r2SCAN+rVV10 predicts that BiMnSe₂Br (Pnma, No. 62) has a gap slope with pressure of 5.7 meV/GPa, a theoretical gap slope with log volume of -0.23 eV, a log moment slope with log volume of 0.12 and a hydrostatic bulk modulus of 40.2 GPa.

r2SCAN+rVV10 gives C₁₁H₁₈CdO₁₀ (P1̄, No. 2) a gap slope with pressure of -87.9 meV/GPa, a theoretical gap slope with log volume of 1.55 eV, a theoretical least direct gap slope with log volume of 1.57 eV and a hydrostatic bulk modulus of 17.7 GPa.

r2SCAN predicts that CaMg₄S₅ (C2/m, No. 12) has a gap slope with pressure of -28.2 meV/GPa, a theoretical gap slope with log volume of 2.10 eV and a hydrostatic bulk modulus of 74.2 GPa.

r2SCAN+U gives CaMg₁₄CrO₁₆ (Pmmm, No. 47) a gap slope with pressure of 5.5 meV/GPa, a theoretical gap slope with log volume of -0.88 eV, a log moment slope with log volume of 0.04 and a hydrostatic bulk modulus of 160 GPa.

r2SCAN+rVV10 gives ZnBeTe₂ (P4̄m2, No. 115) a gap slope with pressure of -33.3 meV/GPa, a theoretical gap slope with log volume of 1.88 eV, a theoretical least direct gap slope with log volume of 1.70 eV and a hydrostatic bulk modulus of 56.5 GPa.

r2SCAN+rVV10 predicts that Fr₂NbSCl₅ (I4mm, No. 107) has a gap slope with pressure of -53.3 meV/GPa, a theoretical gap slope with log volume of 0.80 eV, a theoretical least direct gap slope with log volume of 0.70 eV and a hydrostatic bulk modulus of 15.1 GPa.

r2SCAN+rVV10 gives RbNb₂PSe₁₀ (Pc, No. 7) a gap slope with pressure of -52.3 meV/GPa, a theoretical gap slope with log volume of 1.02 eV, a theoretical least direct gap slope with log volume of 0.88 eV and a hydrostatic bulk modulus of 19.4 GPa.

r2SCAN gives ZnMoN₂ (P6₃mc, No. 186) a gap slope with pressure of 7.0 meV/GPa, a theoretical gap slope with log volume of -1.77 eV, a theoretical least direct gap slope with log volume of -3.34 eV and a hydrostatic bulk modulus of 253 GPa.

r2SCAN gives CaY₂PdO₆ (P2₁/c, No. 14) a gap slope with pressure of 18.0 meV/GPa, a theoretical gap slope with log volume of -2.53 eV, a theoretical least direct gap slope with log volume of -2.07 eV and a hydrostatic bulk modulus of 141 GPa.

r2SCAN+rVV10 predicts that In₂SnTe₄ (I4̄, No. 82) has a gap slope with pressure of -183 meV/GPa, a theoretical gap slope with log volume of 2.69 eV, a theoretical least direct gap slope with log volume of 5.87 eV and a hydrostatic bulk modulus of 14.7 GPa.

r2SCAN+rVV10 predicts that PSe2 (C2/m) has a gap slope with pressure of -11.6 meV/GPa, a theoretical gap slope with log volume of 0.22 eV, a theoretical least direct gap slope with log volume of 4.21 eV and a hydrostatic bulk modulus of 18.7 GPa.

r2SCAN predicts that CuMg₂(AsO₄)₂ (P1̄, No. 2) has a gap slope with pressure of 9.9 meV/GPa, a theoretical gap slope with log volume of -0.69 eV, a theoretical least direct gap slope with log volume of -0.82 eV, a log moment slope with log volume of 0.06 and a hydrostatic bulk modulus of 70.3 GPa.

r2SCAN+U gives MgV₅O₁₀ (P1, No. 1) a gap slope with pressure of -17.3 meV/GPa, a theoretical gap slope with log volume of 2.62 eV, a theoretical least direct gap slope with log volume of 2.07 eV, a log moment slope with log volume of 0.30 and a hydrostatic bulk modulus of 152 GPa.

r2SCAN+U gives MnTiF6 (R-3) a gap slope with pressure of -94.5 meV/GPa, a theoretical gap slope with log volume of 0.94 eV, a theoretical least direct gap slope with log volume of 0.92 eV, a log moment slope with log volume of 0.01 and a hydrostatic bulk modulus of 9.9 GPa.

r2SCAN predicts that cubic perovskite lead metagermanate has a gap slope with pressure of 43.5 meV/GPa, a theoretical gap slope with log volume of -8.37 eV, a theoretical least direct gap slope with log volume of -14.9 eV and a hydrostatic bulk modulus of 193 GPa. As measured, PbGeO3 (Pm-3m) has a bulk modulus of 196 GPa (powder, Birch-Murnaghan fit to diamond-anvil-cell P-V data).

r2SCAN gives RbGaCr2O8 (C2/m) a gap slope with pressure of 11.5 meV/GPa, a theoretical gap slope with log volume of -0.28 eV, a theoretical least direct gap slope with log volume of -0.04 eV and a hydrostatic bulk modulus of 24.1 GPa.